DFT-LDA predicts that SbScTe3 in C2 (remark: doubtful: the gap is so narrow that the bands may be inverted) has a hole mass (harmonic mean over directions) of 0.614 m_e. DFT (PBEsol) predicts that Na6SbBi in P-6m2 (-1% uniaxial strain along [0001]) has an energy relative to the unstrained cell of 0.605 meV/atom and a uniaxial stress, positive in tension of -0.469 GPa. HSE06@PBE gives HfO4Sn in P-4m2 a theoretical band gap of 3.2 eV. DFT-LDA predicts that Sr2InTaO6 in C2/m (+3% biaxial strain in the (100) plane) has a theoretical band gap of 3.4 eV. When unstrained Sr2InTaO6 (P21/c) is measured, the band gap is 3.84 eV (powder, diffuse reflectance).